First-principles data

1. hexagonal Mn₃Ge (space group P6₃/mmc), +2.4% biaxial strain in (112̄0), no Poisson relaxation: DFT-r2SCAN minimum optical phonon frequency ω_min at the Γ point (imaginary modes negative) 107.4 cm^-1
2. Ga₄GeO₄ (space group I4̄): DFT-PBEsol minimum optical phonon frequency ω_min at the Γ point (imaginary modes negative) 108.4 cm^-1
3. PdLaSb (space group F4̄3m): DFT-r2SCAN minimum optical phonon frequency ω_min at the Γ point (imaginary modes negative) 101.7 cm^-1, κl,avg (300 K) 1.652 W/(m·K), mean phonon thermal conductivity κph at 300 K, excluding phonon-isotope scattering 1.660 W/(m·K)
4. Zr₂CTe (space group P6₃/mmc): DFT-PBEsol minimum optical phonon frequency ω_min at the Γ point (imaginary modes negative) 93.90 cm^-1, phonon-limited basal-plane resistivity at 300 K 13.62 μΩ-cm, phonon contribution to the c-axis resistivity at 300 K 18.53 μΩ-cm, λ 0.159, electron mean free path at 300 K 18.89 nm
5. AuMnSc₂C (space group P4/mmm), pressure: 4 GPa: DFT-PBEsol (remark: not the ground state) minimum optical phonon frequency ω_min at the Γ point (imaginary modes negative) 100.5 cm^-1
6. Cd₂LiNaI₆ (space group Cm): DFT-r2SCAN minimum optical phonon frequency ω_min at the Γ point (imaginary modes negative) 20.22 cm^-1, average high-frequency dielectric constant 3.780, static refractive index n(0) averaged over directions 1.944
7. CrNi3 (space group Pm-3m), on the lattice of CrIr3: DFT-PBEsol minimum optical phonon frequency ω_min at the Γ point (imaginary modes negative) 141.6 cm^-1
8. AlNi₂ (space group Cmc2₁): DFT-PBEsol minimum optical phonon frequency ω_min at the Γ point (imaginary modes negative) 83.16 cm^-1
9. La2NiInC (space group P4/mmm): HISS minimum optical phonon frequency ω_min at the Γ point (imaginary modes negative) 54.34 cm^-1
10. 1T-SnSe₂ (space group P3̄m1): rev-vdW-DF2 minimum optical phonon frequency ω_min at the Γ point (imaginary modes negative) 119.5 cm^-1, κl,avg (300 K) 4.875 W/(m·K), in-plane (⊥ c) lattice thermal conductivity at 300 K 6.716 W/(m·K), c-axis lattice thermal conductivity at 300 K 1.192 W/(m·K), mean phonon thermal conductivity κph at 300 K, excluding phonon-isotope scattering 4.947 W/(m·K) [measured: thermal conductivity 6.9 W/(m K) (single crystal, in the basal plane, 300 K, laser flash), thermal conductivity 0.9 W/(m K) (single crystal, along c, 300 K, laser flash)]
11. InHCl (space group I4/mmm): DFT (LDA) (remark: doubtful: it relaxed to a cell whose proportions differ from the given one's by over 8%) minimum optical phonon frequency ω_min at the Γ point (imaginary modes negative) 33.85 cm^-1
12. Ag2AsGaO4 (space group P-3m1), on the lattice of Ag2InGaO4: DFT-HSE06 minimum optical phonon frequency ω_min at the Γ point (imaginary modes negative) -229.7 cm^-1
13. InCaO₆I (space group P312): r²SCAN+D3(BJ)-ATM minimum optical phonon frequency ω_min at the Γ point (imaginary modes negative) 94.27 cm^-1, average high-frequency dielectric constant 3.324, static refractive index n(0) averaged over directions 1.823, birefringence (ne − no) -0.153
14. La₂Y₂PSbBi₂ (space group P2/m), +2.4% biaxial strain in (100), no Poisson relaxation: PET-MAD-S 1.6 (machine-learned potential) minimum optical phonon frequency ω_min at the Γ point (imaginary modes negative) 46.16 cm^-1
15. Ba₂N (space group P4/nmm), same cell size and shape as Ba₂O: DFT-HSE06 minimum optical phonon frequency ω_min at the Γ point (imaginary modes negative) 28.56 cm^-1
16. Sc₂CAs (space group P6₃/mmc): DFT-PBEsol minimum optical phonon frequency ω_min at the Γ point (imaginary modes negative) 87.94 cm^-1